First-principles data

The (001) surface of BaCrO4 [Cmcm] (15.9 Å film) was studied in rVV10 (remark: doubtful: it includes the strain energy of another functional's geometry), where its surface energy equals 0.36 J/m². Within PBEsol, HfV$_{6}$Sn$_{6}$ [P6/mmm, no. 191] is found to have a bulk modulus of 140 GPa. Within HSE06, InGaZnO$_{4}$ [Cmcm, no. 63] is found to have a theoretical widest gap near the Fermi level of 2.750 eV and a theoretical gap between filled and empty levels of 2.750 eV. As measured, InGaZnO4 (R-3m) has a band gap of 3.27 eV (powder, optical gap). MgHfAs2 [R-3m] was studied in LDA, where its density of states within about 0.2 eV of the Fermi level equals 0.200 states/eV per atom and its mean Fermi velocity equals 5.959 10⁵ m/s. A neutral vacant O site in HfZr$_{2}$O [Pnna, no. 52] (simulation box of 32 atoms) was studied in HSE06, where its density of states within about 0.4 eV of the Fermi level equals 0.406 states/eV per atom. antiperovskite Sr3SnO [Pm-3m] was studied in r2SCAN, where its shear modulus (Hill average) equals 39.89 GPa, its Young's modulus (Hill average) equals 94.04 GPa, its elastic constant C11 equals 97.99 GPa, its elastic constant C12 equals 24.23 GPa, its elastic constant C44 equals 42.03 GPa and its Poisson's ratio (Hill average) equals 0.179. Within r2SCAN, Zr$_{4}$AgAu$_{3}$Zn$_{8}$ [Imm2, no. 44] is found to have a theoretical band gap of 0.00 eV. The (0 1 0) facet of InGa$_{3}$PAs$_{3}$ [P1, no. 1] (4.0 Å thick film) was studied in LDA (remark: doubtful: it includes the strain energy of another functional's geometry), where its surface energy equals 0.62 J/m².